DFT results

[rev-vdW-DF2] 1T-CrTe2 in P-3m1, sheet, 1 layer: formation energy = -0.03 eV per atom
[PET-OMat-S (machine-learned potential)] orthorhombic Hf2NScZr in Cmcm, #63: formation energy = -0.73 eV per atom
[DFT-r2SCAN] tetragonal MgNbO6Ta in P-42_1m, #113: formation energy = -3.05 eV per atom
[DFT-PBEsol] Ga5AsSb4 in Cm: formation energy = -0.15 eV per atom
[PET-OMat-S (machine-learned potential)] Ni2CuAl in Pmm2: formation energy = -0.27 eV per atom [experiment: Ni2CuAl (alloy, Pm-3m): formation enthalpy -155.6 kJ/mol (high-temperature direct reaction calorimetry)]
[MACE-MPA-0 (machine-learned potential)] ZnInAl3 in P-1: formation energy = 0.11 eV per atom
[DFT-PBE] In2Al2SiO8 in C2/m: formation energy = -2.21 eV per atom
[DFT-PBE] trigonal CN2Ta6 in P-31m, #162: formation energy = -0.82 eV per atom
[SevenNet-l3i5 (machine-learned potential)] monoclinic AsNi2PS2 in P2_1, #4: formation energy = -0.36 eV per atom
[PBE+D3(BJ)] orthorhombic Al2As2BSb in Imm2, #44 (remark: doubtful: it includes the strain energy of another functional's geometry): formation energy = -0.08 eV per atom
[PBE+D3(BJ)] orthorhombic MoTe4W in Pmn2_1, #31: formation energy = -0.17 eV per atom
[DFT-r2SCAN] rhombohedral Co3IrSi4 in R3, #146: formation energy = -0.50 eV per atom